Calculated properties

SG4 predicts that an ultrathin sheet of monoclinic tungsten molybdenum oxide (WMoO₆) in Pm (1 layer) (remark: doubtful) has an ionisation energy of 8.1 eV.
r²SCAN predicts that the (010) monoclinic PbCdOCl₂ surface in P2₁/c (12.0 Å film) has an ionisation energy of 7.2 eV.
SCAN+rVV10 gives an ultrathin sheet of trigonal Mg₂SeI₂ in P3̄m1 (2 layers) an ionisation energy of 6.4 eV.
MS0 predicts that the (112̄0) trigonal Pb₂SnSeTe₂ surface in P3m1 (8.9 Å film) has an ionisation energy of 4.7 eV.
TM predicts that the (110) face of orthorhombic barium calcium germanide (BaCa₃Ge₂) in Pmc2₁ (8.6 Å film) has an ionisation energy of 2.5 eV.
mTASK predicts that the (010) monoclinic Rb₂HOCl surface in P2₁/m (4.4 Å film) has an ionisation energy of 4.6 eV.
r2SCAN+rVV10 predicts that an ultrathin sheet of monoclinic Ge₂SSe in P2₁/c (2 layers) has an ionisation energy of 5.0 eV. Experimentally, Ge2SSe (alloy, Pnma) has an ionisation energy of 5.6 eV (XPS).
PBEsol predicts that the (010) face of monoclinic indium gallium aluminum antimonide (InGa₂Al₂Sb₅) in Cm (8.8 Å film) has an ionisation energy of 4.7 eV.
PBEsol predicts that the (010) monoclinic InAlPAs surface in Cm (10.2 Å film) has an ionisation energy of 5.3 eV.
HSE12 gives the (110) face of orthorhombic scandium copper tin sulfide (ScCuSnS₃) in Cmc2₁ (7.2 Å film) an ionisation energy of 5.7 eV.
HSE06 gives the (100) monoclinic InPS₂Se₂ surface in C2 (8.8 Å film) an ionisation energy of 6.5 eV.
r²SCAN gives the (100) surface of TlNbOF4 in C2 (4.6 Å film) an ionisation energy of 8.3 eV.
r2SCAN+D4 gives the (100) face of monoclinic indium gallium antimonide (In₅GaSb₆) in C2 (20.5 Å film) an ionisation energy of 4.7 eV.
LAK gives the (110) tetragonal BSi₂As surface in I4̄2d (3.6 Å film) an ionisation energy of 4.9 eV.
MS2 predicts that the (110) tetragonal Cd₂OS surface in I4̄2d (5.8 Å film) has an ionisation energy of 5.8 eV.
r²SCAN predicts that the (100) monoclinic Cs₂HfCl₄Br₂ surface in C2/m (6.4 Å film) has an ionisation energy of 6.2 eV.
r²SCAN predicts that the (010) monoclinic CdPbAsP surface in Cc (12.9 Å film) has an ionisation energy of 5.1 eV.
r²SCAN predicts that the (001) λ-manganese dioxide surface (4.0 Å film) (remark: not the ground state) has an ionisation energy of 6.0 eV.
HSE06 predicts that a (100)-cut slab of lead cadmium telluride (Pb₄CdTe₅) (about 8 Å thick ({322} on the underlying cubic axes), with S for the outermost Te) has an ionisation energy of 4.8 eV.
HSE06 predicts that the (100) orthorhombic GaAl₃BAs₅ surface in Imm2 (3.9 Å film) has an ionisation energy of 5.7 eV.
BLYP gives the (010) monoclinic Bi₂Te₂Se surface in P2₁/m (10.8 Å film) (remark: doubtful: the cell's symmetry or starting geometry may have kept it from a lower structure) an ionisation energy of 4.9 eV.
MS1 gives an ultrathin sheet of monoclinic silicon monotelluride (SiTe) in C2 (3 layers) an ionisation energy of 4.2 eV.
HSE06 gives the (110) tetragonal sodium tetrahydroborate surface in P4₂/nmc (9.0 Å film) an ionisation energy of 8.0 eV.
PBEsol predicts that the (001) surface of TiSiO4 in P-421m (11.4 Å film) has an ionisation energy of 5.1 eV.
PBEsol predicts that the (110) surface of ZrRhAs in F-43m (4.3 Å film) has an ionisation energy of 3.9 eV.
HISS gives the (010) orthorhombic PtGeTe surface in Pca2₁ (18.9 Å film) an ionisation energy of 5.4 eV.
PBEsol+SOC gives a neutral vacancy on the Cl sublattice (V_Cl) in a sheet of CuC₄N₂H₄Cl₂ (26-atom cell) (remark: doubtful) an ionisation energy of 4.1 eV.
r2SCAN+SOC gives the (010) face of monoclinic lead tin sulfide (PbSnS₂) in C2/m (8.2 Å film) (remark: doubtful: the cells may differ in a second way, such as a distortion that only some of them made, so their differences needn't come from the stated change) an ionisation energy of 4.7 eV.
PBEsol predicts that the (100) surface of In2GaAlTe4 in I-42m (4.1 Å film) has an ionisation energy of 5.1 eV.
HISS predicts that the (010) face of monoclinic lanthanum copper fluoride (LaCu₂F₆) in C2/m (8.1 Å film) has an ionisation energy of 6.1 eV.
rSCAN gives the (100) surface of MgHgS2 in Pna21 (14.2 Å film) an ionisation energy of 6.3 eV.
HSE06 predicts that a sheet of Sn2InSbTe5 in P21 (2 layers) has an ionisation energy of 4.7 eV.